Simulation summary

PtPdGeSi (Pmn21), (100) surface, 7.2 Å film / SCAN / N(E) within ~0.2 eV of E_F 0.372 states/eV per atom
rubidium germanium chloride (P2_1/m, No. 11) / DFT-PBEsol (remark: doubtful) / cell length c 7.841 angstrom; vs experimental value: a = 7.988, b = 6.941, c = 5.8 Å (diffraction, on the paper's own axes)
Hf3ZrN4 (Pm-3m, No. 221) / optB88-vdW (remark: doubtful: it includes the strain energy of another functional's geometry) / heat of formation -2.1 eV per atom
PbSbAsO6 (P312), (11-20) surface, 5.2 Å film / DFT-PBE / IP 6.7 eV
InAl2P3 (Imm2, No. 44), (010) surface plane, 5.9 Å thick film / PBE+D3(BJ) / calculated bandgap 0.4 eV
rhombohedral Bi (R-3m), (0001) surface, 11.6 Å film / DFT-PBEsol (remark: doubtful) / E_vac − E_F 4.3 eV; vs experimental value: Bi (R-3m): work function = 4.22 eV (relatively uncertain value, photoemission)
epsilon-gallium selenide, ultrathin sheet, N = 3 layers / PBE+D3(BJ) / conduction band minimum below the vacuum level 4.1 eV; vs experimental value: GaSe (phase not stated): electron affinity = 3.35 eV
Pb2SnO3 (P2_1/m, No. 11), neutral Cu interstitial defect (Cu_i), 24-atom simulation cell / rev-vdW-DF2 (remark: doubtful) / total spin magnetic moment of the cell 0.062 Bohr magnetons / maximum spin magnetic moment on a single atom 0.002 Bohr magnetons
lithium thiogallate (I-42d, No. 122), (110) surface plane, 10.0 Å thick film / MS2 / conduction band minimum below the vacuum level 3.4 eV
CsRbNi2Cl6 (P-6m2) / HSEsol / calculated widest gap in the density of states around E_F 3.957 eV / calculated energy gap between occupied and unoccupied states 3.957 eV / maximum spin magnetic moment on a single atom 1.665 Bohr magnetons
BaGa3Au2 (P-3m1, No. 164) / DFT (LDA) / N(E) within ~0.4 eV of E_F 0.407 states/eV per atom
NaScSTe (R3m, No. 160), (11-20) surface plane, 6.0 Å thick film / BLYP / calculated bandgap 1.0 eV